First-principles data

Ga<sub>3</sub>AlN<sub>2</sub>P<sub>2</sub> (P3m1) by PET-OMat-S (machine-learned potential) (remark: without LO-TO splitting) → highest optical phonon frequency at Γ 667 cm-1
TiMoCo<sub>4</sub> (Pmma) by PET-OMat-S (machine-learned potential) (remark: without LO-TO splitting) → highest optical phonon frequency at Γ 379 cm-1
C, two-dimensional structure, +2% uniaxial strain in its plane, at right angles to a shortest lattice vector, other dimensions held by PET-OMAD-S (machine-learned potential) (remark: without LO-TO splitting) → highest optical phonon frequency at Γ 1530 cm-1
ZrSnO4 (Cmmm) by PBE (remark: without LO-TO splitting) → highest optical phonon frequency at Γ 722 cm-1
P (Cmce), +2.4% biaxial strain in the (010) plane by optB86b-vdW (remark: without LO-TO splitting) → highest optical phonon frequency at Γ 436 cm-1; vs observed: unstrained P (orthorhombic A17 black phosphorus, Cmce): highest zone-centre phonon 467 cm⁻¹ (Raman)
Pb<sub>3</sub>GeS<sub>4</sub> (P4/mmm) by SevenNet-0 (machine-learned potential) (remark: without LO-TO splitting) → highest optical phonon frequency at Γ 255 cm-1
NiCuAl<sub>2</sub> (P4/mmm) by MACE-MPA-0 (machine-learned potential) (remark: without LO-TO splitting) → highest optical phonon frequency at Γ 328 cm-1
PtS (P4<sub>2</sub>/mmc), -0.75% biaxial strain in the (001) plane by PET-MAD-S 1.6 (machine-learned potential) (remark: without LO-TO splitting) → highest optical phonon frequency at Γ 475 cm-1